Computed values

At the PBE level, the (0 0 1) facet of tantalum niobium carbide TaNb$_2$C$_3$ (Immm) (4.8 Å slab) shows a mean distance to the nearest neighbour of 2.179 Å, a distance between the film's outermost nuclei of 3.158 Å and a shortest distance between two atoms of 2.122 Å.

At the r2SCAN level, an Au-for-Zn substitution in kesterite-type Cu$_2$ZnSiSe$_4$ (1 in every 4 substituted) shows a lattice constant a of 5.550 Å, a lattice constant c of 11.06 Å, a mean distance from the doped site to its 4 nearest neighbours of 2.554 Å and a change in volume per atom of 0.808 %.

At the SevenNet-0 (machine-learned potential) level, the (11-20) surface of θ-TaN (P-6m2) (5.9 Å film) shows a surface energy of 2.06 J/m2.

At the PBEsol level, a neutral Ti antisite on the Nb site in TiNbCN (R3m) (28 atoms/cell) shows a mean outward shift of the defect site's first shell of neighbours of -0.033 Å and a largest shift of a host atom of 0.035 Å.

According to PBEsol, the (1 0 0) facet of ordered In$_{0.8}$Al$_{0.2}$P$_{0.4}$As$_{0.6}$ (C2) (14.0 Å slab) has an electron affinity of 3.56 eV.

Measurements on ZrN (Fm-3m) find a volume of 11.99 Å³/atom (diffraction). At the PBEsol level, B1 ZrN shows a volume of 11.8 Å³/atom.

At the r²SCAN+rVV10 level, Al$_2$GaB$_3$N$_3$P$_3$ (P$\bar{6}$2m) shows a volume of 15.0 Å³/atom.

At the PBE level, the (1 0 0) facet of Al$_2$BN$_3$ (Cmc2$_1$) (4.5 Å slab) shows a surface energy of 2.66 J/m2.

At the r2SCAN level, TiWO5 (Pmn21) shows a mean electron mass of 0.84 m_e.

According to PBE, the (11$\bar{2}$0) facet of Y$_2$OTe$_2$ (P$\bar{6}$m2) (6.0 Å slab) has an ionization energy of 4.29 eV.

According to revPBE+D3(BJ), the (1 0 0) facet of In$_3$PAsSb (Imm2) (6.5 Å slab) has an ionization energy of 4.49 eV.

At the PBEsol level, a Pt-for-Co substitution in Nb-Co compound NbCo$_2$ (Fd$\bar{3}$m) (1 in every 16 substituted) shows a density of states within about 0.4 eV of the Fermi level of 1.499 states/eV per atom.